| crystal | symmetry | system | theory | average volume per atom [Å3/atom] | lab value |
|---|---|---|---|---|---|
| orthorhombic CaTiO3 | Pnma | - | Hartree-Fock | 11.2 | volume 11.18 Å³/atom (diffraction) |
| ZnSc2GeN4 | Pm | - | GGA-PBEsol | 12.8 | - |
| Ag2GaBO4 | I-4 | biaxial ε∥ = +1.5%, (001) plane | HSE | 11.4 | - |
| NaGaIn2Cl6 (sodium gallium indium chloride) | R-3 | - | PET-MAD-S 1.6 (machine-learned potential) | 26.1 | - |
| Cs2SF4Cl2 | I4/m | - | r²SCAN | 28.0 | - |
| CaPtGeSi2 | I4mm | - | GGA-PBEsol | 18.1 | - |
| Cu2ZnAl2Se5 (copper zinc aluminum selenide) | Cm | - | optPBE-vdW | 22.9 | - |
| Ti-Pt-Ni-Zn compound TiPtNiZn | I-4m2 | -1.5% [100] uniaxial strain | GGA-PBEsol | 13.3 | - |